{"compound": "orthorhombic LiMgN", "method": "HSE06", "calculated VBM–CBM gap [eV]": 3.51, "expt.": "LiMgN (alloy, Fm-3m): band gap 3.3 eV"}
{"compound": "BaIr2Cu", "space_group": "R3m", "system": "-2.4% biaxial strain in the (0001) plane", "method": "HSE12s+SOC", "calculated VBM–CBM gap [eV]": 0.00}
{"compound": "Cd2HfO4", "space_group": "C2/m, monoclinic", "system": "(001) biaxial strain, ε = +1.5%", "method": "MS-PBEl", "calculated VBM–CBM gap [eV]": 1.84}
{"compound": "NbMoSeTe3", "space_group": "P3m1, trigonal", "system": "+3% biaxial (0001) strain at constant perpendicular cell length", "method": "rVV10", "degree of spin polarisation around E_F [%]": -35.62, "largest local spin magnetic moment μ_spin [Bohr magnetons]": 0.451, "E_strained − E_unstrained [meV/atom]": 19.25, "mean in-plane stress σ_∥ (positive = tensile) [GPa]": 3.734}
{"compound": "CaCd5", "space_group": "P6/mmm, hexagonal", "method": "PBEsol", "ρλ along the c-axis [10⁻¹⁶ Ω m²]": 13.03}
{"compound": "LiZn2ScSe4", "space_group": "I-42m", "method": "PBEsol", "arithmetic mean of the Voigt and Reuss shear moduli [GPa]": 13.79, "Young's modulus E in the Hill approximation [GPa]": 37.73, "elastic stiffness coefficient c11 [GPa]": 58.11, "elastic stiffness coefficient c12 [GPa]": 42.36, "elastic stiffness coefficient c13 [GPa]": 40.77}
{"compound": "TiN", "space_group": "P-62m, hexagonal", "method": "PBEsol", "N(E) within ~0.2 eV of E_F [states/eV per atom]": 0.859}
{"compound": "Hg2Cd2Se3Te", "space_group": "Pm", "system": "+1.5% biaxial strain in the (100) plane", "method": "r2SCAN", "remark": "without LO-TO splitting", "maximum zone-center phonon frequency (no LO-TO splitting) [cm-1]": 179}
{"compound": "La2Hf2O7", "space_group": "C2/m", "method": "r²SCAN+D3(BJ)-ATM", "minimum optical phonon frequency ω_min at the Γ point (imaginary modes negative) [cm-1]": 73.69, "mean clamped-ion dielectric constant": 3.503, "orientationally averaged refractive index in the long-wavelength limit": 1.872}
{"compound": "CuAlTe2", "space_group": "Pm, monoclinic", "system": "at 0.5 gigapascals", "method": "r²SCAN+D3(BJ)", "minimum optical phonon frequency ω_min at the Γ point (imaginary modes negative) [cm-1]": 24.19}
{"compound": "YNiHgGe2", "space_group": "I-4m2", "method": "MACE-MPA-0 (machine-learned potential)", "cell volume per atom [Å³ per atom]": 19.4}
{"compound": "FeCo4Ge3", "space_group": "P4/mmm, tetragonal", "method": "PBEsol", "N(E) within ~0.2 eV of E_F [states/eV per atom]": 0.858, "degree of spin polarisation around E_F [%]": -47.22, "arithmetic mean of the Voigt and Reuss shear moduli [GPa]": 38.20, "Young's modulus E in the Hill approximation [GPa]": 107.0, "elastic stiffness coefficient c11 [GPa]": 212.1, "elastic stiffness coefficient c12 [GPa]": 187.8}
{"compound": "Cu3Sb", "space_group": "I4/mmm, tetragonal", "system": "with the lattice vectors of Ni3Sb", "method": "r2SCAN", "room-temperature resistivity [μΩ-cm]": 7.1}
{"compound": "ordered In2Sb0.5P0.5Bi", "space_group": "I-4, tetragonal", "system": "(001) biaxial strain, ε = +1%", "method": "MACE-MPA-0 (machine-learned potential)", "minimum optical phonon frequency ω_min at the Γ point (imaginary modes negative) [cm-1]": 35.30}
{"compound": "Y2Fe2Ga", "space_group": "Immm", "system": "on the lattice of Y2Ru2Ga", "method": "r2SCAN", "minimum optical phonon frequency ω_min at the Γ point (imaginary modes negative) [cm-1]": 99.86}
{"compound": "Zn2Si", "space_group": "Fm-3m", "system": "+2% biaxial strain in the (001) plane", "method": "r2SCAN", "minimum optical phonon frequency ω_min at the Γ point (imaginary modes negative) [cm-1]": 125.7}
{"compound": "In5GaP4Sb2", "space_group": "C222, orthorhombic", "system": "+1% [010] uniaxial strain, lateral dimensions fixed", "method": "B1WC", "calculated VBM–CBM gap [eV]": 0.52}
{"compound": "DyZr2N3", "space_group": "P-3m1, trigonal", "method": "PET-OMat-S (machine-learned potential)", "arithmetic mean of the Voigt and Reuss shear moduli [GPa]": 139.3, "Young's modulus E in the Hill approximation [GPa]": 340.9, "elastic stiffness coefficient c11 [GPa]": 377.8, "elastic stiffness coefficient c12 [GPa]": 107.7, "elastic stiffness coefficient c13 [GPa]": 126.3, "elastic stiffness coefficient c33 [GPa]": 376.4}
{"compound": "Ga2AlPSb2", "space_group": "P3m1, trigonal", "method": "HSE06", "enthalpy of formation [eV per atom]": -0.27}
{"compound": "CuLi", "space_group": "Pm-3m, cubic", "method": "BEEF-vdW", "N(E) within ~0.2 eV of E_F [states/eV per atom]": 0.299}
{"compound": "Mn2GaSi", "space_group": "P4/mmm, tetragonal", "method": "HSE06", "calculated VBM–CBM gap [eV]": 0.00}
{"compound": "ZrW3Ge2", "space_group": "I4mm, tetragonal", "method": "LDA", "remark": "doubtful: it includes the strain energy of another functional's geometry", "enthalpy of formation [eV per atom]": -0.05}
{"compound": "BeZn3SeTe2S", "space_group": "Pmm2, orthorhombic", "method": "r2SCAN", "effective mass of electrons [m₀]": 0.20}
{"compound": "RbCsO", "space_group": "F-43m", "method": "PBEsol", "effective mass of electrons [m₀]": 0.33}
{"compound": "Ga5AlP4Sb2", "space_group": "Pmm2", "method": "PET-OMat-S (machine-learned potential)", "minimum optical phonon frequency ω_min at the Γ point (imaginary modes negative) [cm-1]": 50.43, "orientation-averaged phonon thermal conductivity at 300 K [W/m-K]": 14.25, "isotopically pure lattice thermal conductivity κ_pure at 300 K, averaged over x, y and z [W/m-K]": 14.51}
{"compound": "Ga", "space_group": "R-3m", "system": "at 1 GPa", "method": "PBEsol", "cell volume per atom [Å³ per atom]": 21.6, "expt.": "Ga (Cmcm) at ambient pressure: volume 18.63 Å³/atom (220 K, diffraction)"}
{"compound": "POBr", "space_group": "P4/nmm, tetragonal", "method": "OFR2", "effective mass of electrons [m₀]": 0.19}
{"compound": "hexagonal LiO", "system": "sheared by +3% between the [0001] and [11-20] axes", "method": "r2SCAN", "E_strained − E_unstrained [meV/atom]": 0.927, "shear stress τ [GPa]": 1.244}
{"compound": "MgCuTe2", "space_group": "Amm2, orthorhombic", "method": "PBEsol", "room-temperature resistivity [μΩ-cm]": 52.4}
{"compound": "WC-type ZrTe", "system": "(10-10) biaxial strain, ε = +2.4%", "method": "rSCAN", "cell volume per atom [Å³ per atom]": 24.8, "expt.": "unstrained ZrTe (P-6m2): volume 23.63 Å³/atom (diffraction)"}
{"compound": "ZnSc2SeS3", "space_group": "Cm, monoclinic", "method": "LDA", "cell volume per atom [Å³ per atom]": 23.7}
{"compound": "ordered K3Au2Br0.5Cl0.5", "space_group": "I4/mmm, tetragonal", "method": "PBEsol+D3(BJ)", "remark": "doubtful: it includes the strain energy of another functional's geometry", "enthalpy of formation [eV per atom]": -0.69}